Computed values

MACE-MPA-0 (machine-learned potential) gives a VPtNi(010) slab in Imm2 (9.1 Å film) a surface energy of 2.6 J/m². GGA-PBEsol predicts that a neutral missing tantalum atom (v<sub>Ta</sub>) in a sheet of TaS<sub>2</sub> (36-atom cell, Ta-rich) (remark: doubtful) has a formation energy of 4.1 eV. r²SCAN predicts that an aluminum-on-silicon substitution (Al<sub>Si</sub>) in YRu<sub>2</sub>Si<sub>2</sub> in I4/mmm (1 in 10) has a lattice constant a of 4.190 Å, a lattice constant c of 9.527 Å, a mean distance from the doped site to its 5 nearest neighbours of 2.463 Å and a change in volume per atom of 0.981 %. In the lab, Cu (Fm-3m) shows a mean surface energy of 1.78 J/m². LDA gives a hcp Cu(0001) slab (16.5 Å film) (remark: doubtful: it includes the strain energy of another functional's geometry) a surface energy of 2.0 J/m². As measured, MgO (Fm-3m) has a shear modulus of 130.8 GPa (periclase, single crystal, 298 K, Hill average from single-crystal moduli), a Young's modulus of 332 GPa (polycrystal), a C11 of 294 GPa (periclase, single crystal, 298 K, adiabatic), a C12 of 95.36 GPa, a C44 of 160 GPa (rocksalt, extrapolated to athermal (static) limit) and a Poisson's ratio of 0.18 (295 K, Voigt-Reuss-Hill average of measured elastic constants). rSCAN gives B1 MgO a shear modulus (Hill average) of 140.1 GPa, a Young's modulus (Hill average) of 330.9 GPa, an elastic constant C11 of 325.2 GPa, an elastic constant C12 of 96.75 GPa, an elastic constant C44 of 160.6 GPa and a Poisson's ratio (Hill average) of 0.181. PBEsol+D3 gives an atomically thin sheet of SnSSe in P2/m (1 layer) an ionization energy of 6.1 eV. GGA-PBEsol gives a neutral missing palladium atom (v<sub>Pd</sub>) (4-fold site) in Pd<sub>2</sub>Si in Pnma (24-atom cell) a density of states within about 0.4 eV of the Fermi level of 0.206 states/eV per atom. optB88-vdW predicts that the (11-20) surface of MoRu in P-6m2 (8.2 Å film) has a density of states within about 0.2 eV of the Fermi level of 0.958 states/eV per atom. PBE+D3(BJ) gives a phosphorus-on-sulfur substitution (P<sub>S</sub>) (next to 3 Mo) in MoVS<sub>4</sub> in P-6m2 (1 in 16) a density of states within about 0.4 eV of the Fermi level of 0.411 states/eV per atom, a spin polarisation near the Fermi level of -19.90 %, a net spin moment of the cell of 3.01 μB and a largest spin moment on one atom of 0.634 μB. SevenNet-0 (machine-learned potential) gives Ru<sub>2</sub>RhCoAl<sub>4</sub> in P4/mmm a formation energy of -0.8 eV per atom. GGA-PBE predicts that a LaVN<sub>2</sub>F<sub>2</sub>(110) slab in Imma (10.7 Å film) has an electron affinity of 3.9 eV. GGA-PBEsol gives the (001) surface of HfTe2 in Fd-3m (5.6 Å film) an ionization energy of 5.0 eV. revTPSS gives ordered NiGa<sub>0.5</sub>Al<sub>0.5</sub> in P4/mmm a density of states within about 0.4 eV of the Fermi level of 0.447 states/eV per atom. GLLB-SC gives an ordered Sn<sub>0.5</sub>Ge<sub>0.5</sub>S(010) slab in Cm (7.8 Å film) a calculated smallest direct gap of 1.772 eV. GGA-PBEsol gives a beta-PtI<sub>2</sub>(110) slab (10.3 Å film) an electron affinity of 4.8 eV. LDA gives an alpha-MoB<sub>2</sub>(11-20) slab (13.6 Å film) a density of states within about 0.2 eV of the Fermi level of 0.536 states/eV per atom.